First-principles data

When Y2CdZrO6 (P21/c) (+3% uniaxial strain along [100]) is calculated with HSE06@PBE, the calculated smallest direct gap is 3.276 eV.

When Mo6CoCu (Pm-3) is calculated with PBEsol, the density of states within about 0.2 eV of the Fermi level is 1.229 states/eV per atom.

Experiment gives unstrained GaP (F-43m) a shear modulus of 56.5 GPa, a Young's modulus of 139 GPa (polycrystal, 298 K), a C11 of 140.5 GPa (quoted from Yogurtcu et al. 1981), a C44 of 71.43 GPa and a Poisson's ratio of 0.31 (single crystal). Experiment gives unstrained GaP (zinc blende, F-43m) a C12 of 65.2 GPa. When GaP (F-43m) (on the lattice of GaAs) is calculated with PET-MAD-S 1.6 (machine-learned potential), the shear modulus (Hill average) is 44.19 GPa, the Young's modulus (Hill average) is 101.3 GPa, the elastic constant C11 is 92.43 GPa, the elastic constant C12 is 25.46 GPa, the elastic constant C44 is 53.20 GPa and the Poisson's ratio (Hill average) is 0.147.

When TaSnS4 (P2/m) (on the lattice of TaSnSe4) is calculated with PBE+D3(BJ), the density of states at the Fermi level is 0.486 states/eV per atom.

We ran LDA on Re2MoO9 (I4/mmm) (I4/mmm order with 56% unlike pairs) and found that its density of states within about 0.4 eV of the Fermi level is 0.179 states/eV per atom and its energy relative to the P4/mmm order is -9.497 meV/atom.

When BiI (Fm-3m) is calculated with PBE+D3(BJ), the density of states within about 0.2 eV of the Fermi level is 0.835 states/eV per atom, the mean Fermi velocity is 10.32 10⁵ m/s and the energy relative to the C2/m structure is 533.0 meV/atom.

We ran MACE-MPA-0 (machine-learned potential) on La3BiO4Cl4 (I4mm) and found that its volume is 19.8 Å³ per atom.

In the lab, Zn3MoN4 (Pmn21) shows a volume of 12.33 Å³/atom (295 K, diffraction). We ran PET-OMAD-S (machine-learned potential) on Zn3MoN4 (Pmc21) and found that its volume is 12.3 Å³ per atom.